Within DFT-r2SCAN, orthorhombic TaNbAsP (Pmm2, No. 25) is found to have a cell volume per atom of 17 Å³/atom.
trigonal CsPbInCl6 (P312, No. 149) (-0.8% uniaxial strain along [11-20]) was studied in MS1, where its cell volume per atom equals 38 Å³/atom.
Measurements on As2Se3 (P21/c) find a volume of 25.62 Å³/atom (diffraction). Within r2SCAN+rVV10, alpha-As2Se3 is found to have a cell volume per atom of 26 Å³/atom.
Within DFT-HSE06, orthorhombic TiHfNbC3 (Imm2, No. 44) is found to have a cell volume per atom of 11 Å³/atom.
Within PET-OMat-S (machine-learned potential), YCo2Si2 (I4/mmm) is found to have a cell volume per atom of 15 Å³/atom.
Experimentally, TiZn3 (Pm-3m) has a volume of 15.20 Å³/atom (diffraction). Within DFT (LDA), tetragonal TiZn3 (P4/mmm, No. 123) is found to have a cell volume per atom of 14 Å³/atom.
Within DFT (LDA), monoclinic GaAl3Sb4 (Pm, No. 6) is found to have a cell volume per atom of 28 Å³/atom.
Within DFT-PBEsol, Ca6MgCd3Ga2 (I4mm) is found to have a cell volume per atom of 26 Å³/atom.
Within DFT (LDA), Au2Cu (I4/mmm) is found to have a cell volume per atom of 15 Å³/atom.
hexagonal SrPtZn (P-6m2, No. 187) was studied in r2SCAN+SOC, where its cell volume per atom equals 24 Å³/atom.
Experimentally, Zn2P2O7 (C2/c) has a volume of 10.96 Å³/atom (diffraction). Within SevenNet-l3i5 (machine-learned potential), β-Zn2P2O7 (C2/m) is found to have a cell volume per atom of 11 Å³/atom.
In experiments on YOF (R-3m), the volume is 13.10 Å³/atom (diffraction). tetragonal YOF was studied in DFT-PBEsol, where its cell volume per atom equals 13 Å³/atom.
Within DFT-HSE06, tetragonal TiNb5W2Al4 (I4mm, No. 107) is found to have a cell volume per atom of 17 Å³/atom.
Experiment gives unstrained Ru (P63/mmc) a volume of 13.55 Å³/atom (diffraction). Within PET-OMAD-S (machine-learned potential), hcp Ru (P63/mmc) (+1.5% uniaxial strain along [11-20]) is found to have a cell volume per atom of 13 Å³/atom.
RbK3In4Pb2Sn2 (I4mm) was studied in DFT-HSE06, where its cell volume per atom equals 35 Å³/atom.
Within HSE12s, cubic Cu7Si (Fm-3m, No. 225) is found to have a cell volume per atom of 12 Å³/atom.
Within PET-OMat-S+D3(BJ) (machine-learned potential), rhombohedral InGa2AlO6 (R-3, No. 148) (at 10 GPa) is found to have a cell volume per atom of 10 Å³/atom.
orthorhombic Hg2Cd3SSe4 (Imm2, No. 44) was studied in DFT-r2SCAN, where its cell volume per atom equals 28 Å³/atom.
Within r2SCAN+SOC, RuGe (Pm-3m) is found to have a cell volume per atom of 14 Å³/atom.
Within MACE-MPA-0 (machine-learned potential), orthorhombic Zr2NbCo2 (Immm, No. 71) (+3.6% biaxial strain in the (001) plane) is found to have a cell volume per atom of 18 Å³/atom.
Within MACE-MPA-0 (machine-learned potential), SnGeSi (P-3m1) is found to have a cell volume per atom of 26 Å³/atom.
Within mBEEF, rhombohedral GaAlP2 (R3m, No. 160) is found to have a cell volume per atom of 20 Å³/atom.
Sn2GeSi (Pmm2) (-2.25% uniaxial strain along [010]) was studied in rMS-RPBEl, where its cell volume per atom equals 28 Å³/atom.
orthorhombic Sr2ZnO3 (Pnma, No. 62) (+2% biaxial strain in the (100) plane) was studied in DFT-r2SCAN, where its cell volume per atom equals 15 Å³/atom.
tetragonal CaIrSn (P4/nmm, No. 129) was studied in DFT-HSE06, where its cell volume per atom equals 23 Å³/atom.
When unstrained Nb3Si (Pm-3m) is measured, the volume is 18.79 Å³/atom (diffraction). Cr3Si-type Nb3Si (+1% uniaxial strain along [110]) was studied in PET-MAD-S 1.6 (machine-learned potential), where its cell volume per atom equals 17 Å³/atom.
orthorhombic Cr2Ni3Pt3 (Fmmm, No. 69) was studied in DFT-PBEsol, where its cell volume per atom equals 13 Å³/atom.
Within HSEsol, rhombohedral Sr2RuGa (R3m, No. 160) (at 1.5 GPa) is found to have a cell volume per atom of 30 Å³/atom.
Within DFT-PBEsol, RbK2LaBr6 (R3) (+0.5% biaxial strain in the (0001) plane) is found to have a cell volume per atom of 41 Å³/atom.
Within BEEF-vdW, rhombohedral Pt3Te5Se (R3, No. 146) is found to have a cell volume per atom of 26 Å³/atom.
Within DFT (LDA), NbPt (P4/mmm) is found to have a cell volume per atom of 16 Å³/atom.
Within rSCAN, tetragonal CsNa2BN2 (I4/mmm, No. 139) is found to have a cell volume per atom of 17 Å³/atom.